1. tetragonal Ba2TiNbO6 [P4/mmm]: DFT-PBEsol atomic volume 13.0 A^3/atom
2. monoclinic ordered In0.75Al0.25P0.5As0.5 [Cm]: PET-OMAD-S (machine-learned potential) atomic volume 25.3 A^3/atom
3. NbMoAs4 [P1]: DFT-PBE atomic volume 17.8 A^3/atom
4. monoclinic VReSi4 [C2/m]: PET-OMat-S (machine-learned potential) atomic volume 12.9 A^3/atom
5. tetragonal SiGe2C [P-4m2]: PET-OMAD-S (machine-learned potential) atomic volume 16.3 A^3/atom
6. tetragonal Sr2GaSbO6 [I4/m]: DFT-PBEsol atomic volume 12.2 A^3/atom
7. orthorhombic hafnium orthosilicate [Pmma]: vdW-DF-cx atomic volume 23.1 A^3/atom [experiment: HfSiO4 (I41/amd): volume = 10.73 Å³/atom (diffraction)]
8. orthorhombic ordered Zr0.25Hf0.75O2 [Pmm2]: PET-MAD-S 1.6+D3(BJ) (machine-learned potential) atomic volume 20.7 A^3/atom